We ran PBEsol on InGa3P3Sb in R3m (+1% biaxial strain in the (0001) plane) and found that its atomic volume is 23.8 Å^3/atom.
We ran HSE06 on TiNb4AlC2 in P-6m2 and found that its atomic volume is 14.7 Å^3/atom.
We ran HSE06 on CuLa2NZn in P4/mmm and found that its atomic volume is 21.0 Å^3/atom.
We ran PBEsol on Ge3Si7 in R3m (-0.75% (0001) biaxial strain) and found that its atomic volume is 20.5 Å^3/atom.
When hafnium(IV) nitride in Fd-3m is calculated with r²SCAN+D3(BJ), the atomic volume is 13.1 Å^3/atom. Measurements on Hf3N4 (I-43d) find a volume of 10.75 Å³/atom (diffraction).
We ran r²SCAN+D3(BJ) on AcHO in R-3m and found that its atomic volume is 17.2 Å^3/atom.
We ran MACE-MPA-0+D3(BJ) (machine-learned potential) on ZnAl2GeO6 in P-3m1 and found that its atomic volume is 10.4 Å^3/atom.
We ran HISS on In2Ge2Ga2Te5Se in Amm2 and found that its atomic volume is 27.3 Å^3/atom.